Calculated properties

## Cd2Au2ScY (No. 123), +3% biaxial strain in the (110) plane
HSE06 results
density of states N(E) averaged over approximately EF ± 0.2 eV: 0.324 states/eV per atom

## ZrVCrN3 (No. 156)
PBEsol results
volume per atom: 9.6 Å³/atom

## Ta2MnPt9 (P4/mmm)
r2SCAN results
computed band gap: 0.00 eV

## CuYSTe (No. 14)
PET-OMat-S (machine-learned potential) results
volume per atom: 22.0 Å³/atom

## C6H18Si2Te (No. 15)
PET-MAD-S 1.6+D3(BJ) (machine-learned potential) results
formation energy from the elements: -0.22 eV atom⁻¹

## ScAsTe (No. 129)
PBEsol results
volume per atom: 21.3 Å³/atom

## hcp Cd, at 3 GPa
rSCAN results
remark: doubtful: the k-mesh, or the interpolation on it, may be too coarse
volume per atom: 20.5 Å³/atom
observed: Cd (P63/mmc) at ambient pressure: volume = 21.59 Å³/atom (diffraction)

## Sn2Co3 (No. 123), on the lattice of Co3Ga2
PBEsol results
maximum site-projected spin moment: 1.372 μB

## CdMoSr2O6 (No. 225)
PBEsol results
Voigt–Reuss–Hill shear modulus: 33.91 GPa
Hill-averaged Young's modulus: 93.96 GPa
C11: 237.6 GPa
C12: 86.14 GPa
C44: 18.45 GPa

## PtTbAs (No. 216)
PBEsol results
density of states N(E) averaged over approximately EF ± 0.4 eV: 2.096 states/eV per atom
spin polarization P close to the Fermi level: -97.06 %
maximum site-projected spin moment: 5.826 μB

## C12H10CuN12 (No. 2), +0.75% biaxial strain in the (001) plane
r²SCAN+D4 results
remark: doubtful
hole effective mass (harmonic mean over directions): 3.024 m₀

## AcKCl4 (No. 74)
HSE06 results
mass density: 3.586 g/cc
nearest-neighbor distance averaged over all atoms: 2.996 Å
unit cell dimension a: 10.23 Å
b lattice parameter: 14.34 Å
c: 10.30 Å